Calculated properties

Q: What does PET-OMAD-S (machine-learned potential) give for BiSe3Tl3 (R3m, No. 160)?
A: The min. optical phonon freq. at Γ (imag. as negative) is 25.51 cm⁻¹.

Q: What does DFT-LDA give for AgGeY (P63mc, No. 186)?
A: The formation energy from the elements is -0.72 eV atom⁻¹.

Q: What does PET-OMAD-S (machine-learned potential) give for Al2PdRu (Fm-3m, No. 225) (remark: without LO-TO splitting)?
A: The ω_max(Γ) is 319 cm⁻¹.

Task: estimate the r2SCAN meta-GGA result for CsIO6Sn (P312, No. 149).
Answer: electron effective mass 0.57 m0

Task: estimate the PET-OMAD-S (machine-learned potential) result for B19 MoRh (Pmma, No. 51).
Answer: average volume per atom 14.2 Å³ per atom

Q: What does DFT (PBEsol) give for LaPtSb (P63/mmc, No. 194)?
A: The average volume per atom is 24.6 Å³ per atom.

Task: estimate the DFT-LDA result for F6NaRu (P312, No. 149).
Answer: total magnetic moment per atom 0.38 μB per atom

Task: estimate the DFT-LDA result for GeO4Sr2 (I4/mmm, No. 139) (+1% (001) biaxial strain).
Answer: computed band gap 2.66 eV

Task: estimate the r2SCAN+D3(BJ)-ATM+SOC result for LuNaPoTe (R3m, No. 160) (1/1 superlattice).
Answer: formation energy from the elements -1.30 eV atom⁻¹

Task: estimate the r2SCAN meta-GGA result for C3Si2Zr (Imm2, No. 44) (-3.6% equibiaxial strain in (100), other strain components zero).
Answer: computed minimum direct energy gap 0.360 eV

Q: What does r2SCAN+D3(BJ)-ATM give for Au2PdSn (R3m, No. 160)?
A: The average volume per atom is 19.8 Å³ per atom.

Task: estimate the rMS-RPBEl result for AsAuPb (P3m1, No. 156) (in the unit cell of AuSbAs).
Answer: density of states within about 0.2 eV of the Fermi energy 0.451 states/eV per atom

Q: What does r2SCAN+D3(BJ)-ATM give for BaGa2S2Te2 (Cccm)?
A: The directionally averaged hole effective mass (harmonic mean) is 0.654 m0.

Q: What does DFT (PBEsol) give for AgIrCuAl3 (P2/m)?
A: The average volume per atom is 16.8 Å³ per atom.

Task: estimate the r2SCAN0 result for ordered Mg0.2Cd0.8S0.4Se0.6 (Imm2, No. 44) (+3% (001) biaxial strain) (remark: doubtful: the k-mesh, or the interpolation on it, may be too coarse).
Answer: computed band gap 2.77 eV

Q: What does DFT (PBEsol) give for CuMoNb (P4/nmm, No. 129)?
A: The min. optical phonon freq. at Γ (imag. as negative) is 96.84 cm⁻¹.

Task: estimate the HSE06 hybrid DFT result for Bi4GeTe7 (P-3m1, No. 164).
Answer: computed band gap 0.95 eV
In the lab, Bi4GeTe7 (P-3m1) shows a band gap of 0.17 eV (layered, alternating Bi2Te3 quintuple and GeBi2Te4 septuple layers, PbBi4Te7 type, single crystal, 23 K, ARPES).

Q: What does DFT (PBEsol) give for AgCu (I41/amd, No. 141)?
A: The min. optical phonon freq. at Γ (imag. as negative) is 123.3 cm⁻¹.

Q: What does r2SCAN+SOC give for Cl6MgV (R-3, No. 148) (in the unit cell of MgCrCl6)?
A: The total magnetic moment per atom is 0.12 μB per atom.

Q: What does DFT (PBEsol) give for Mn3RuSn8 (P422, No. 89)?
A: The incompressibility is 98 GPa.

Q: What does HSE06 hybrid DFT give for B4Ta3 (Immm, No. 71)?
A: The average volume per atom is 10.3 Å³ per atom.
Experiment gives it a volume of 10.30 Å³/atom (diffraction).

Task: estimate the HISS result for CuGePS (R3m, No. 160).
Answer: elastic stiffness coefficient c33 184.1 GPa, elastic stiffness coefficient c44 46.27 GPa, νH 0.262, polycrystalline P-wave velocity 5.979 km/s, transverse sound velocity vt of the polycrystalline aggregate 3.395 km/s and Debye temperature from elastic constants 423.8 K

Task: estimate the DFT (PBEsol) result for PtAg (P-6m2).
Answer: average volume per atom 15.6 Å³ per atom

Q: What does r2SCAN meta-GGA give for AgAuCu4 (F-43m, No. 216) (remark: without LO-TO splitting)?
A: The ω_max(Γ) is 331 cm⁻¹.